DFT results

Experiment gives SrTiO3 (Pm-3m) a volume of 11.85 Å³/atom (diffraction). At the PET-OMAD-S+D3(BJ) (machine-learned potential) level, cubic strontium titanium oxide shows a mean atomic volume of 11.5 Å³ per atom.
At the DFT-PBEsol level, trigonal RbGaGeCl₆ (space group P312, no. 149) shows a density ρ of 2.723 g/cm3, an average nearest-neighbor distance of 2.504 Å, a cell length a of 6.582 Å, a c lattice constant of 7.160 Å and a Cl–neighbour distance averaged over the 2 closest atoms of 2.512 Å.
At the DFT-HSE06 level, tetragonal Pt₅InP (space group P4/mmm, no. 123) (on the lattice of Pt5AlP) shows a calculated bandgap of 0.00 eV.
At the DFT-HSE06 level, Ga2Al2PSb3 (space group P3m1) shows an electron band mass of 0.12 m_0.
At the DFT (LDA) level, monoclinic PbSbO₂F (space group P2₁/m, no. 11) shows a calculated bandgap of 2.38 eV.
At the PBEsol+D3(BJ) level, tetragonal Ga₂CS (space group I4̄2d, no. 122) shows a mean atomic volume of 15.6 Å³ per atom.
At the DFT-HSE06 level, hexagonal MoNi₃ (space group P6₃/mmc, no. 194) shows a density of states within about 0.2 eV of the Fermi energy of 0.677 states/eV per atom.
At the DFT-r2SCAN level, Zr4CN2 (space group I4/mmm) shows a density ρ of 6.762 g/cm3, an average nearest-neighbor distance of 2.270 Å, a cell length a of 4.604 Å, a c lattice constant of 9.380 Å and a mean first-shell distance at the Zr site of 2.305 Å.
At the GAM level, trigonal Hg₃SSe₂ (space group P3m1, no. 156) (-2.4% uniaxial strain along [11-20]) shows a mean atomic volume of 31.0 Å³ per atom.
At the DFT-r2SCAN level, InGa3AlSb5 (space group R3m) shows a mean atomic volume of 30.2 Å³ per atom.
At the PET-OMat-S+D3(BJ) (machine-learned potential) level, rhombohedral Sb₂Se₂Te (space group R3̄m, no. 166) (-1% uniaxial strain along [11-20]) shows an E_strain of 0.402 meV per atom and an axial stress under uniaxial loading (tensile positive) of -0.464 GPa.
At the HSEsol level, tetragonal In₂PdNi (space group P4/mmm, no. 123) (+4.5% shear strain between [001] and [100]) (remark: without LO-TO splitting) shows a top zone-centre optical mode of 208 cm-1.